Calculated properties

cubic ZrO<sub>2</sub> / DFT (r2SCAN) / volume: 11.0 Å³/atom [experiment: volume = 10.99 Å³/atom (diffraction)]
Ge3Si3C (Cm) / DFT-PBEsol / lattice constant a: 12.33 Å / lattice constant b: 3.681 Å / lattice constant c: 11.17 Å / density: 4.137 g/cm³ / mean distance to the nearest neighbour: 2.139 Å / β of the conventional cell: 95.46 °